DFT results

We ran r²SCAN+D3(BJ) on ordered SnSSe$_{0.25}$Te$_{0.75}$ in P3m1 ((0001)-plane biaxial strain: +2%) and found that its density of states N(E) averaged over approximately E$_{F}$ ± 0.4 eV is 0.209 states/eV per atom, its strain energy per atom is 6.757 meV/atom and its average in-plane stress (tensile positive) is 2.026 GPa.
We ran PBEsol on CdMg3O4 in Pmm2 and found that its ΔE$_{f}$ is -2.3 eV atom⁻¹.
We ran LDA (VWN) on TiZnPb$_{2}$ in P4/mmm (remark: doubtful) and found that its mean carrier speed at the Fermi energy is 4.737 10⁵ m/s.
When In2AsSb in Pmn21 is calculated with HSE06, the computed band gap E$_{g}$ is 0.0 eV. As measured, InAs0.50Sb0.50 (alloy, zinc blende, F-43m) has a band gap of 0.11 eV (film, 5 K, magneto-infrared transmission).
We ran PET-OMAD-S (machine-learned potential) on SrCa$_{2}$In$_{2}$As$_{4}$ in P1 (ordered P1 structure) and found that its G$_{Hill}$ is 20.56 GPa, its Young's modulus E in the Hill approximation is 50.72 GPa, its frequency of the highest optical mode at Γ in the computed cell is 225.6 cm-1, its total-energy difference E − E(ordered C2/m) is -1.989 meV/atom, its VRH Poisson's ratio is 0.233 and its longitudinal acoustic velocity (polycrystalline average) is 3.590 km/s.
We ran PBEsol+SOC on LaRh$_{2}$Si$_{2}$ in I4/mmm and found that its density of states N(E) averaged over approximately E$_{F}$ ± 0.4 eV is 0.528 states/eV per atom.
We ran HSE06+D3(BJ) on SnMo$_{3}$S$_{2}$Se$_{6}$ in P3m1 and found that its density of states N(E) averaged over approximately E$_{F}$ ± 0.4 eV is 0.136 states/eV per atom.
We ran r²SCAN on IrCo$_{2}$Ni$_{2}$ in C2/m and found that its volume per atom is 12 Å³/atom.
When ZnAlPSe in R3m is calculated with PBEsol+U, the conduction-band effective mass is 0.35 m0.
When Ge$_{2}$Te$_{5}$ in C2/m is calculated with GW (G0W0 from HSE06), the computed smallest direct gap is 0.754 eV.
We ran SevenNet-0 (machine-learned potential) on Y3In2N5 in Immm (remark: without LO-TO splitting) and found that its highest optical phonon frequency at Γ is 506 cm-1.
We ran r²SCAN on Li$_{4}$CuBr$_{5}$ in R3m (+2% strain along [11$\bar{2}$0], no Poisson relaxation) and found that its computed smallest direct gap is 1.982 eV.
When indium tantalate (InTaO$_{4}$) in Cmcm is calculated with HSE06, the volume per atom is 15 Å³/atom. As measured, InTaO4 (P2/c) has a volume of 11.98 Å³/atom (diffraction).
We ran HISS on HfRhGe in Pnma and found that its computed band gap E$_{g}$ is 0.0 eV.
When W$_{4}$Ru$_{3}$Al in Pmmm is calculated with LDA, the density of states N(E) averaged over approximately E$_{F}$ ± 0.2 eV is 1.105 states/eV per atom.
We ran HSE06 on MgLa2NiIn in P4/mmm (+3% shear strain between [110] and [001]) and found that its computed band gap E$_{g}$ is 0.0 eV.
We ran r²SCAN on AuSnP in C2 and found that its calculated density is 8.298 g cm⁻³, its average nearest-neighbor distance is 2.405 angstrom, its a-axis lattice constant is 7.596 angstrom, its b-axis length is 6.360 angstrom, its c-axis length is 6.486 angstrom and its β (conventional cell) is 117.7 degrees.
When tin selenide (SnSe) in P2$_{1}$/m (-3% strain along [100], no Poisson relaxation) is calculated with HISS+SOC, the computed smallest direct gap is 0.940 eV and the directional harmonic mean hole mass ⟨1/m$_{h}$*⟩⁻¹ is 0.126 m0. In the lab, unstrained SnSe (orthorhombic layered, Pnma) shows a smallest direct gap of 1.06 eV (single crystal, 300 K, spectroscopic ellipsometry). In the lab, unstrained SnSe (orthorhombic, distorted NaCl, Pnma) shows a hole mass of 0.15 m_e.
When Mn2B in I4/mcm (at 6 GPa) is calculated with TASK, the density of states N(E) averaged over approximately E$_{F}$ ± 0.2 eV is 0.735 states/eV per atom.
When CsRbNaYCl$_{6}$ in F$\bar{4}$3m ((001) plane strained biaxially by -2.4%, remaining dimensions unchanged) is calculated with PBEsol, the strain energy per atom is 7.173 meV/atom and the average in-plane stress (tensile positive) is -1.572 GPa.
We ran PBEsol on Tl$_{2}$AsBi in I$\bar{4}$2d (constrained to the In$_{2}$AsBi lattice) and found that its computed band gap E$_{g}$ is 0.0 eV.
We ran r²SCAN+D3(BJ)-ATM on ZrTaRu$_{2}$ in P4/mmm (+2.4% [100] uniaxial strain) (remark: doubtful) and found that its strain energy per atom is 6.348 meV/atom.
We ran DD-PBE0+SOC on ordered Hf$_{0.25}$Ti$_{0.75}$O$_{2}$ in P422 (constrained to the HfZr$_{3}$O$_{8}$ lattice) and found that its computed smallest direct gap is 3.083 eV and its median optical transition energy is 6.772 eV.
We ran PET-OMat-S (machine-learned potential) on Ti$_{2}$Ru$_{2}$CoCuAl$_{2}$ in P$\bar{4}$m2 and found that its B$_{0}$ is 180 GPa.